First-principles data

Si2CGe (R3m, no. 160), As replacing Ge, 1/7 substitution
functional: PBE
energy of substitution: -0.06 eV

ReMoS3Se (Pm, no. 6)
functional: PBE+D3(BJ)
heat of formation: -0.64 eV atom⁻¹

CrMo3C2N2 (P-6m2), (11-20) surface, 4.2 Å film
functional: r2SCAN
remark: doubtful
electronic DOS in a window of about ±0.2 eV centered on the Fermi energy: 0.637 states/eV per atom

TiZr2HfSe8 (P2/m, no. 10), 2D form, number of layers: 1
functional: rev-vdW-DF2
ionization potential (IP): 5.55 eV

ZrTiCN (P4/mmm, no. 123), neutral vacant N site, 32-atom supercell
functional: LDA
electronic DOS in a window of about ±0.4 eV centered on the Fermi energy: 0.298 states/eV per atom

Zn4S2SeTe (Pm, no. 6), neutral S on the Se site, 32-atom cell, chemical potentials of the pure elements
functional: LDA
remark: doubtful: it includes the strain energy of another functional's geometry
formation energy E_f: -0.40 eV

B8 magnesium telluride, Se replacing Te, 1/24 substitution
functional: r2SCAN
a-axis lattice constant: 4.194 Å
cell parameter along the c axis: 6.849 Å
average of the 6 shortest interatomic distances from the doping site: 2.849 Å
volumetric strain based on volume per atom: -0.874 %

L12 AuAg3 (Pm-3m)
functional: PBE
heat of formation: -0.05 eV atom⁻¹

ordered MgS0.5Se0.5 (R-3m, no. 166), As replacing S, 1/8 substitution
functional: PBE+D3
net spin magnetisation per cell: 0.998 Bohr magnetons
maximum site-projected spin moment: 0.591 Bohr magnetons

Ga3In2PAs4 (Cm, no. 8), Fe replacing Ga (site 2 of 3), 1/9 substitution
functional: PBEsol
remark: doubtful: the moment doesn't fit the electron count, so bands are partly filled on this k-mesh
net spin magnetisation per cell: 3.179 Bohr magnetons
maximum site-projected spin moment: 2.642 Bohr magnetons

Na2MgSiO4 (Pc)
functional: MACE-MPA-0 (machine-learned potential)
heat of formation: -2.60 eV atom⁻¹

yttrium trifluoride (YF3) (P-3m1, no. 164)
functional: AM05
calculated E_g: 7.78 eV

cobalt blue (CoAl2O4), neutral vacant Co site, 56-atom supercell
functional: PBE0
calculated widest band gap in the vicinity of the Fermi level: 2.363 eV
calculated gap between the highest occupied and lowest unoccupied levels: 0.000 eV
net spin magnetisation per cell: 1 Bohr magnetons
maximum site-projected spin moment: 2.865 Bohr magnetons
experiment: CoAl2O4 (Fd-3m): band gap 3.9 eV (powder, nanostructure, diffuse reflectance)

Heusler InCo2Fe(110) surface (Fm-3m, no. 225), thickness t = 6.2 Å
functional: PBE
remark: doubtful: it includes the strain energy of another functional's geometry
surface energy: 1.94 J m-2

Ga4TeSe2S (P3m1, no. 156), Bi replacing Te, 1/4 substitution
functional: MACE-MPA-0+D3(BJ) (machine-learned potential)
energy of substitution: 1.03 eV

Pd2TeS3, sheet
functional: PET-OMAD-S (machine-learned potential)
heat of formation: -0.22 eV atom⁻¹